Y3PdAg2 [C2/m] by r2SCAN+rVV10 -> V/N 22.6 A^3/atom
Ni3In2Sn [P6/mmm] by DFT (PBEsol) -> V/N 16.7 A^3/atom
Sn3SSe5 [R3] by r2SCAN+rVV10 -> V/N 25.8 A^3/atom
Ca3S2Se [P-3m1], -3.6% biaxial strain in the (10-10) plane by DFT (r2SCAN) -> V/N 23.0 A^3/atom
B5P4Sb [Imm2] by DFT (r2SCAN) -> V/N 12.8 A^3/atom
CaRhZn [Imma] by DFT-LDA -> V/N 16.9 A^3/atom
Hf4AgGaN2 [P-6m2] by PET-MAD-S 1.6 (machine-learned potential) -> V/N 15.8 A^3/atom
Pb3ZnSe2Te2 [Amm2] by DFT (PBEsol) -> V/N 30.0 A^3/atom
TaAgAl [Imma] by DFT (PBEsol) -> V/N 16.0 A^3/atom
Hg4Cu [I4/mmm] by DFT (PBEsol) -> V/N 20.1 A^3/atom
BiTeF [P3m1], -0.8% uniaxial strain along [11-20] by HSE06+D3 -> V/N 26.0 A^3/atom
K2Li2PbO4 [C2/m] by DFT-LDA -> V/N 13.0 A^3/atom
MgAs2 [I4122] by PET-OMAD-S (machine-learned potential) -> V/N 23.7 A^3/atom
MnP-type nickel monosilicide, -2% uniaxial strain along [100] by r2SCAN+rVV10 -> V/N 11.7 A^3/atom; vs lab value: unstrained NiSi (Pnma): volume = 12.10 Å³/atom (diffraction)
In3Sn [I4/mmm] by BEEF-vdW -> V/N 28.7 A^3/atom
lutetium sulfide [C2/c] by PET-OMat-S+D3(BJ) (machine-learned potential) -> V/N 23.1 A^3/atom